First-principles data

crystal	symmetry	theory	result	experimental value
Be2SeI2	I-4m2	vdW-DF-cx	calculated smallest direct gap 2.66 eV	-
BaThAs2	R-3m	HSE	calculated smallest direct gap 0.95 eV	-
Cs3LiSn4	P21	HSE	calculated smallest direct gap 1.55 eV	-
CsClO4·H2O	C2	HSE	calculated smallest direct gap 7.72 eV	-
PbSO3	Pnma	HSE	calculated smallest direct gap 5.05 eV	-
tetragonal SiS2	I-42d	HSE	calculated smallest direct gap 4.04 eV	-
K2AgCuF6	R3	HSE	calculated smallest direct gap 2.72 eV	-
TiGeSiO6	Ima2	HSE	calculated smallest direct gap 6.06 eV; density 2.96 g cm⁻³	-
palmierite-type Sr3V2O8	-	HSE	calculated smallest direct gap 5.49 eV	optical gap = 3.75 eV (powder, diffuse reflectance edge)
Mg2NBr	P-3m1	r²SCAN	calculated smallest direct gap 0.94 eV	-
NaAlSe2	I4/mcm	HSEsol	calculated smallest direct gap 3.58 eV; density 3.87 g cm⁻³	-
(C3N3Cl3)(Cl2)2	Cm	r2SCAN+D4	calculated smallest direct gap 3.33 eV	-
Lu2HgF8	Cm	HSE	calculated smallest direct gap 5.57 eV	-
ScO(OH)	Cmc21	HSE	calculated smallest direct gap 6.32 eV	-
CuCd2InSe4	I-4	HSE	calculated smallest direct gap 1.02 eV	CuCd2InSe4 (alloy, F-43m): band gap = 1.05 eV
Fr2GeF6	Fm-3m	r2SCAN+rVV10	calculated smallest direct gap 7.07 eV	-
Na3AlP2	Ibam	GGA-PBE	calculated smallest direct gap 1.53 eV	-
K2PtSbAs	P21	HSE	calculated smallest direct gap 1.19 eV	-
RbBi3O4Cl2	Amm2	HSE	calculated smallest direct gap 3.69 eV	-
CaBe2N2	I4/mcm	r2SCANh	calculated smallest direct gap 3.74 eV; density 2.74 g cm⁻³; energy above the convex hull of competing phases -95 meV atom⁻¹	-
SrZrN2	P4/nmm	GGA-PBE	calculated smallest direct gap 1.29 eV	-
Cs2Cr2O5	I213	r2SCAN+U	calculated smallest direct gap 1.86 eV	-
Pb2CdWO6	C2	r²SCAN	calculated smallest direct gap 2.79 eV	-
Rb2Mn3Te4	Ibam	r2SCAN+rVV10	calculated smallest direct gap 1.96 eV	-